Simulation summary

When unstrained ZnSe (F-43m) is measured, the electronic permittivity is 5.7 and the refractive index is 2.4 (at 2500 nm). Calculations on wurtzite ZnSe in P63mc (+0.75% biaxial strain in the (0001) plane) with DFT-PBEsol (remark: doubtful) yield an average high-frequency dielectric constant of 7.266 and a direction-averaged n(0) of 2.696. Experiment gives unstrained AlN (P63mc) an electronic permittivity of 4.6. With DFT-PBE, we obtain for wurtzite AlN in P63mc (+0.5% uniaxial strain along [0001]) an average high-frequency dielectric constant of 4.482. With DFT (LDA), we obtain for InAlN2 in P3m1 ([0001] axis strained by +1.5%, remaining dimensions unchanged) (remark: doubtful) an average high-frequency dielectric constant of 6.505. Experiment gives AlAs (F-43m) an electronic permittivity of 8.16 and a refractive index of 3.1 (zincblende, 300 K). With DFT-PBEsol, we obtain for zinc-blende AlAs in F-43m an average high-frequency dielectric constant of 9.597, a direction-averaged n(0) of 3.098 and a signed birefringence (nε − nω) of 0.000. Calculations on vacancy-ordered double perovskite Cs2PdCl6 with DFT (LDA) yield an average high-frequency dielectric constant of 3.234, a direction-averaged n(0) of 1.798 and a signed birefringence (nε − nω) of 0.000. Calculations on half-Heusler HfPtGe in F-43m with DFT-PBE (remark: doubtful) yield an average high-frequency dielectric constant of 17.64 and a direction-averaged n(0) of 4.200. As measured, unstrained CdSe (P63mc) has an electronic permittivity of 6.2 and a refractive index of 2.45. With DFT-PBE, we obtain for wurtzite CdSe in P63mc (using the CdS cell parameters) (remark: doubtful) an average high-frequency dielectric constant of 7.326 and a direction-averaged n(0) of 2.707. Calculations on Hf5SiN8 in F-43m with DFT-PBE (remark: doubtful) yield an average high-frequency dielectric constant of 9.443 and a direction-averaged n(0) of 3.073.